First-principles data

Within r2SCAN+rVV10, Cr2Se2S in Pna21 is found to have a bulk modulus of 97 GPa.
La2Pd3Pb5 in No. 36 was studied in r2SCAN meta-GGA, where its bulk modulus equals 74 GPa.
Within r2SCAN meta-GGA, gahnite (zinc aluminate) is found to have a bulk modulus of 213 GPa. In the lab, it shows a bulk modulus of 202 GPa (normal spinel, powder).
Within DFT (PBEsol), Nb4V3Mn11 in No. 123 is found to have a bulk modulus of 227 GPa.
Within r2SCAN+U, TaVO4 in No. 109 is found to have a bulk modulus of 231 GPa.
Ba3V2O7 in No. 139 was studied in r2SCAN meta-GGA, where its bulk modulus equals 127 GPa.
Within r2SCAN+U+rVV10, TlFeI3 in Pnma is found to have a bulk modulus of 24 GPa.
CdIn2SnAs4 in No. 82 was studied in r2SCAN+rVV10, where its bulk modulus equals 59 GPa.